DFT results

Compound	Space group	experimental value	Method	Remark	Result
Cs$_{2}$TiBr$_{6}$ (cesium titanium(IV) bromide)	#225	-	HSE	-	calculated minimum direct band gap 2.74 eV
ZnAl$_{2}$S$_{4}$ (zinc thioaluminate)	#82	-	GGA-PBEsol	-	calculated minimum direct band gap 3.10 eV
TeO2	I41/a	TeO2 (alpha-TeO2 (paratellurite), P41212): smallest direct gap = 3.79 eV (powder, diffuse reflectance spectroscopy)	r2SCAN+rVV10	-	calculated minimum direct band gap 2.75 eV
K3RhH6F12	R-3	-	HSE	-	calculated minimum direct band gap 4.90 eV
SnF$_{2}$ (stannous fluoride)	#129	-	HSE	-	calculated minimum direct band gap 4.46 eV
SrCa(O$_{2}$)$_{2}$	#13	-	HSE	-	calculated minimum direct band gap 5.24 eV; density 3.81 g/cm³; energy above the convex hull of competing phases 20 meV per atom
ZrTi$_{2}$S$_{6}$	#162	-	HSE	-	calculated minimum direct band gap 1.59 eV
Hg$_{2}$As$_{3}$Br	#15	-	r2SCAN+rVV10	-	calculated minimum direct band gap 1.43 eV
Cs$_{2}$KAs	#194	-	HSE	-	calculated minimum direct band gap 0.87 eV
BaMgSbH	P3m1	-	r²SCAN	-	calculated minimum direct band gap 2.53 eV
Cu2WSe4	Pma2	-	HSE	-	calculated minimum direct band gap 1.60 eV
Li2ZnGe	F-43m	Li2ZnGe (low-temperature β, Li2ZnSi type, P-3m1): density = 3.77 g/cm³ (X-ray density, X-ray diffraction)	HSE	-	calculated minimum direct band gap 1.24 eV; density 4.40 g/cm³; energy above the convex hull of competing phases 16 meV per atom
BaSrTiGeO6	Pmmm	-	HSE	-	calculated minimum direct band gap 4.07 eV
LiNb$_{2}$O$_{4}$H	#166	-	HSE	-	calculated minimum direct band gap 2.34 eV
α-germanium selenide	-	smallest direct gap = 1.15 eV (single crystal, room-temperature absorption)	HSE	-	calculated minimum direct band gap 1.36 eV
Sr$_{2}$Mg$_{2}$CuP$_{3}$	#194	-	HSE	-	calculated minimum direct band gap 1.94 eV
Rb$_{2}$HfSe$_{3}$	#63	-	HSE	-	calculated minimum direct band gap 2.29 eV
AgAlCl$_{4}$ (silver tetrachloroaluminate)	#31	-	r²SCAN	-	calculated minimum direct band gap 3.52 eV
Na2TlAuO2	Pnnm	-	HSE	-	calculated minimum direct band gap 0.71 eV
NaPrCl$_{4}$	#143	-	HSE	4f levels left out	calculated minimum direct band gap 5.83 eV
Na$_{2}$Si$_{3}$O$_{7}$ (sodium trisilicate)	#36	-	HSE	-	calculated minimum direct band gap 6.71 eV
InOF (indium oxyfluoride)	#31	-	HSE	-	calculated minimum direct band gap 3.05 eV
CsWO$_{2}$F$_{3}$	#46	-	HSE	-	calculated minimum direct band gap 5.96 eV
LiZnPS$_{4}$ (lithium zinc thiophosphate)	#82	-	HSE	-	calculated minimum direct band gap 4.26 eV
KPH$_{2}$	#44	-	HSE	-	calculated minimum direct band gap 3.06 eV
YAuO$_{2}$	#166	-	HSE	-	calculated minimum direct band gap 3.61 eV
CuZn$_{2}$ScS$_{4}$	#160	-	HSE	-	calculated minimum direct band gap 2.30 eV
Sn$_{2}$SeBr$_{2}$	#12	-	HSE	-	calculated minimum direct band gap 1.69 eV
Cu$_{3}$Ga$_{3}$Te$_{2}$I$_{8}$	#21	-	HSE06+D3	-	calculated minimum direct band gap 2.33 eV; density 5.45 g/cm³; energy above the convex hull of competing phases 6 meV per atom
Ag3TeBr	R3	-	HSE	-	calculated minimum direct band gap 1.72 eV
CaWO$_{4}$ (calcium tungstate)	#13	-	HSE	-	calculated minimum direct band gap 5.09 eV
Sr$_{2}$BiVO$_{6}$	#36	-	r²SCAN	-	calculated minimum direct band gap 3.36 eV